DFT results

1. In2CS (I-42d): r2SCAN meta-GGA volume 21 Å³ per atom
2. Ni2ZrP2 (I4/mmm, No. 139): HSE06 hybrid DFT volume 13 Å³ per atom
3. GaSrB2O6 (R-3, No. 148), under biaxial strain of +1% in the (0001) plane: r2SCAN meta-GGA volume 11 Å³ per atom
4. Sn4NiPd (P4/mmm, No. 123): r2SCAN meta-GGA volume 21 Å³ per atom
5. CdLiKTe2 (P3m1, No. 156): GGA-PBEsol volume 31 Å³ per atom
6. IrRh3 (Pm-3m, No. 221), ε_[001] = +1.5%, uniaxial: PET-OMat-S (machine-learned potential) volume 14 Å³ per atom
7. Ni2CoGe3 (P4/mmm, No. 123): r2SCAN meta-GGA volume 13 Å³ per atom
8. InB2AlSb4 (R3m, No. 160): r2SCAN meta-GGA volume 25 Å³ per atom
9. Ga5Al2As4Sb3 (R3m), -1.5% biaxial strain in the (10-10) plane: SevenNet-0 (machine-learned potential) volume 26 Å³ per atom
10. K6AgAuO2 (P-6m2): r2SCAN meta-GGA volume 31 Å³ per atom
11. Sc2InN3 (Pmmm): HSE06 hybrid DFT volume 12 Å³ per atom
12. PdV (Pmma, No. 51), ε_[100] = -0.75%, uniaxial: optPBE-vdW volume 14 Å³ per atom
13. L12 Ni3Ge, ε_[111] = +1.6%, uniaxial: PET-OMat-S (machine-learned potential) volume 11 Å³ per atom
14. L10 PtV, under biaxial strain of +1% in the (001) plane: GGA-PBEsol volume 14 Å³ per atom [measured: unstrained PtV (P4/mmm): volume = 14.08 Å³/atom (diffraction)]
15. Hf2CrN (P63/mmc): MACE-MPA-0 (machine-learned potential) (remark: not the ground state) volume 15 Å³ per atom
16. KBrF2 (P63/mmc): DFT-LDA volume 22 Å³ per atom
17. lutetium dititanate (C2/m, No. 12): GGA-PBEsol volume 14 Å³ per atom
18. GaCoRuTi (F-43m, No. 216), 8 GPa: HISS volume 12 Å³ per atom
19. CuScSrTe3 (Cmcm, No. 63): GGA-PBEsol volume 27 Å³ per atom
20. Pt2Sc3 (P-3m1, No. 164): AM05 volume 20 Å³ per atom
21. Y2IrSi (Amm2), +2% uniaxial strain along [001]: PET-OMat-S (machine-learned potential) volume 22 Å³ per atom
22. CrW5 (P4/mmm, No. 123): GGA-PBEsol volume 15 Å³ per atom
23. ZrCo2P2 (P-3m1): GGA-PBEsol volume 14 Å³ per atom
24. ZnMgSe2 (R-3m, No. 166): PET-MAD-S 1.6 (machine-learned potential) volume 20 Å³ per atom
25. TaTlLiKSe4 (I222, No. 23): rev-vdW-DF2 volume 27 Å³ per atom
26. diindium selenide (P-3m1, No. 164), under biaxial strain of -1% in the (11-20) plane: HSEsol volume 26 Å³ per atom
27. Y4Rh4PbSi3 (I4mm): GGA-PBEsol volume 19 Å³ per atom
28. Pb2GeSn (P3m1): r2SCAN+SOC volume 35 Å³ per atom
29. TaNa3Se3S (Cm, No. 8): r2SCAN meta-GGA volume 31 Å³ per atom
30. Na2GaAlO4 (I-4): mBEEF volume 13 Å³ per atom
31. plumbic oxide (C2/m, No. 12), ε_[010] = +2%, uniaxial: HSE06 hybrid DFT volume 15 Å³ per atom [measured: unstrained PbO2 (P42/mnm): volume = 13.88 Å³/atom (diffraction)]
32. MoNbTiSi5 (P4/mmm, No. 123): GGA-PBEsol volume 14 Å³ per atom